crystal  symmetry  case  method  remark  result  observed
CaMn$_{2}$As$_{2}$  P$\bar{3}$m1  biaxially strained by +3% in the (0001) plane  LDA  not the ground state  magnetic moment 1.7 μB/atom  -
LaFCl2  R3m  -  HSE06+D3(BJ)  -  volume 23 Å³/atom  -
Ga$_{4}$BP$_{5}$  I$\bar{4}$m2  -  PBEsol  -  bulk modulus 96 GPa  -
LiNbO3-type ZnPbO$_{3}$  -  -  r2SCAN  -  lattice constant a 5.429 Å; lattice constant c 14.35 Å; density 8.716 g/cm³; mean distance to the nearest neighbour 2.045 Å; mean distance from Zn to its 6 nearest neighbours 2.143 Å  a = 5.416, c = 14.332 Å (powder, synchrotron X-ray diffraction)
CaFe2O4-type SrIn$_{2}$O$_{4}$  -  biaxially strained by +1.6% in the (001) plane  r2SCAN  -  longest distance from Sr to its first shell of neighbours 2.799 Å; strain normal to the (001) plane -1.344 %  -
Ti$_{4}$ZrN$_{4}$  I4/m  biaxially strained by -4.5% in the (001) plane  PBEsol+DMFT  -  largest lasting moment of a d shell in the paramagnet 0.105 μB; largest instantaneous moment of a d shell 1.465 μB; mass enhancement of the quasiparticles 1.140  -
ScAl$_{3}$N$_{4}$  P3m1  +1% (0001) biaxial strain, out-of-plane dimension fixed  DD-RSH-CAM  -  calculated smallest direct gap 5.075 eV  -
Ba$_{2}$Zn$_{2}$GeSn  P$\bar{6}$m2  -  HISS  -  calculated band gap 0.0 eV  -
Sc2AlN3  Immm  at 5 GPa  mTASK  -  calculated smallest direct gap 2.631 eV  -
PbCdSe$_{2}$  P$\bar{4}$m2  -  HSE06  -  volume 34 Å³/atom  -
BaSb$_{2}$Al$_{2}$O$_{7}$  R32  -1.2% uniaxial deformation along [11$\bar{2}$0]  TPSSh  -  calculated band gap 4.1 eV  -
CdAt3  C2  -  LDA  -  elastic Debye temperature 85.08 K  -
Mg$_{2}$CdO$_{3}$  P4/nmm  using the Mg$_{2}$ZnO$_{3}$ cell parameters  TASK  -  calculated band gap 2.2 eV  -
MnTl$_{12}$  Im$\bar{3}$  -  r2SCAN  -  magnetic moment 0.3 μB/atom  -
In2Al3As4Sb  R3m  on the lattice of In2Al3P4Sb  HSE06  -  calculated band gap 1.5 eV  -
SrInP  P3m1  -  r2SCAN  -  electron effective mass 0.32 m_e  -
BaSiN2  Cmce  -  HSE06  -  calculated smallest direct gap 4.299 eV  optical gap 4.1 eV (roughly, at an unstated temperature)
BCl$_{3}$  P6$_{3}$/m  -  r²SCAN+D3(BJ)-ATM  -  volume 26 Å³/atom  volume 26.21 Å³/atom (diffraction)
SrCO$_{3}$  R3m  biaxially strained by -1.5% in the (11$\bar{2}$0) plane  MS0  -  calculated smallest direct gap 5.434 eV  -
InMnVH$_{6}$  P312  -  PBEsol  -  formation energy 0.1 eV/atom  -
LaTlS$_{2}$  R3m  -  vdW-DF2  -  volume 32 Å³/atom  -
Zr$_{4}$NiSi  I422  -  HSEsol  -  calculated band gap 0.0 eV  -
Si4GeSn3  Cmm2  -  LDA  -  volume 24 Å³/atom  -
Sn$_{4}$SiGe$_{5}$  Imm2  biaxially strained by -2% in the (010) plane  PBEsol  -  lowest optical phonon at the zone centre (negative if imaginary) 33.17 cm⁻¹  -
ZrCu$_{2}$Ni$_{2}$Ga  Imm2  biaxially strained by +1% in the (001) plane  r2SCAN  -  lowest optical phonon at the zone centre (negative if imaginary) 69.07 cm⁻¹  -
MgZn3S2Te2  R3m  on the lattice of CdZn3S2Te2  HSE06  -  calculated band gap 1.4 eV  -
MgCd$_{3}$O$_{4}$  I4/mmm  -  MACE-MPA-0 (machine-learned potential)  -  volume 13 Å³/atom  -
LiInS$_{2}$  P$\bar{4}$m2  -  HSE06  -  electron effective mass 0.25 m_e  -
Pt2Cu3  C2/m  -  r²SCAN+rVV10  -  volume 13 Å³/atom  -
BaLaNO  R3m  -  HSE06  -  calculated band gap 1.9 eV  -
Mg$_{2}$Zn$_{5}$S$_{7}$  R3m  using the Mg$_{2}$Cd$_{5}$S$_{7}$ cell parameters  MACE-MPA-0 (machine-learned potential)  -  lowest optical phonon at the zone centre (negative if imaginary) 31.65 cm⁻¹  -
HfTiSi2O8  C222  -1.5% uniaxial strain along [010]  HSE06  -  calculated band gap 4.0 eV  -